Simulation summary

We ran r2SCAN+rVV10 on the kesterite Ag₂ZnSiS₄ (101) surface and found that its surface formation energy is 0.58 J m⁻².
We ran r2SCAN+rVV10 on the (100) surface of TlIn7P8S32 in P2 and found that its electron affinity (semilocal DFT) is 4.58 eV and its IE (semilocal DFT) is 6.79 eV.
When LiCuIn₂S₄ in I4̄, #82 is calculated with hybrid DFT (HSE06), the calculated direct gap Eg^dir is 2.03 eV.
When the Li₉Co₈Al₁₉ (0001) surface in P3̄1m, #162 (spin polarisation off) is calculated with DFT (r2SCAN), the surface formation energy is 1.37 J m⁻².
When Hf₂₉RuN₄₀ in C2/m, #12 is calculated with DFT (r2SCAN), the shear modulus is 131 GPa and the Young's modulus is 325 GPa.
In the lab, Fe2O3 (R-3c) shows a volume of 10.04 Å³/atom (diffraction). When ferric oxide in C2/m, #12 is calculated with r2SCAN+U, the atomic volume is 11.1 Å^3/atom.
We ran HSE06 with spin-orbit coupling where it matters, at 300 K on ordered In₀.₂₅Al₀.₇₅P in P4̄3m, #215 and found that its m*_DOS,h (HSE06) is 1.55 m₀.
We ran DFT (r2SCAN) on BaPbAl₄O₂(BO₃)₄ in R3̄, #148 and found that its enthalpy of formation is -2.86 eV atom⁻¹.
When Rb5Ga12Ge14As8 in F-43m is calculated with r2SCAN+rVV10, the bulk modulus is 55 GPa.
When the Rb₃BAs₂ (011) surface in Immm, #71 (slab: large) is calculated with the study of adsorption in HSE06+D4 (starting from r2SCAN+rVV10's structures), the H adsorption energy (HSE06+D4) is 1.07 eV.
We ran r2SCAN+D4 on hydrogen silsesquioxane in C2, #5 and found that its formation energy ΔEcp relative to the most competing phases is 27 meV per atom.
We ran DFT (r2SCAN) on orthorhombic CaNbO₃ and found that its shear modulus is 83 GPa and its Young's modulus is 215 GPa.
We ran r2SCAN+rVV10 on Li₂HoYTe₄ in P3̄m1, #164 and found that its enthalpy of formation is -1.53 eV atom⁻¹.
When Bi₂₃MoSe₃₀S₆ in Cm, #8 is calculated with r2SCAN+rVV10, the mass per unit volume is 7.01 g/cm3, the formation energy ΔEcp relative to the most competing phases is 112 meV per atom and the energy of cohesion is 3.09 eV atom⁻¹.
We ran DFT (r2SCAN) on BaAg₂SiSe₄ in I4̄2m, #121 and found that its magnetic moment per atom is 0.00 μ_B/atom.
When Sc13Ge16 in Cmcm is calculated with DFT (r2SCAN), the mass per unit volume is 5.30 g/cm3, the formation energy ΔEcp relative to the most competing phases is 14 meV per atom, the energy of cohesion is 4.73 eV atom⁻¹ and the Fermi-level density of states is 0.46 per eV per atom.
When Li₃SbTe₃ in Pna2₁, #33 is calculated with r2SCAN+D4, the bulk modulus is 18 GPa.
When CdZn3O4 in Cm is calculated with DFT (r2SCAN), the high-frequency dielectric constant ε∞ (r2SCAN) is 5.05.
We ran DFT (PBEsol) on the (210) surface plane of BiCdZnO₂(PO₄) in Pnma, #62 and found that its surface formation energy is 0.70 J m⁻².
When K₂PdS in P6₃/mmc, #194 is calculated with DFT (r2SCAN), the enthalpy of formation is -0.76 eV atom⁻¹.
When Mg₁₁ZnP₄N₄ in P1, #1 is calculated with DFT (r2SCAN), the mh* along the heaviest direction is 1.24 m₀, the VB1–VB2 splitting at the VBM is 0.12 eV, the smallest separation ΔE_min to the next band for near-edge hole states is 0.07 eV and the abs(Ev↑ − Ev↓) is 0.00 eV.
When the CuGaSi₂P₄ (103) surface in I4̄2m, #121 is calculated with r2SCAN+rVV10, the surface formation energy is 1.21 J m⁻².
We ran DFT (r2SCAN) on Na₄PtO₅ in I4/m, #87 (remark: the magnetic order is undecided) and found that its maximum atomic magnetic moment μ_max is 0.70 Bohr magnetons, its μ_0M_s is 0.00 T, its absolute value of the spin polarization at EF is 0.00 % and its energetic preference for ferromagnetism over the lowest-lying alternative ordering is -3 meV per magnetic atom.
When GdSn2TaV8O28 in P-1 is calculated with DFT (r2SCAN), the bulk modulus is 18 GPa.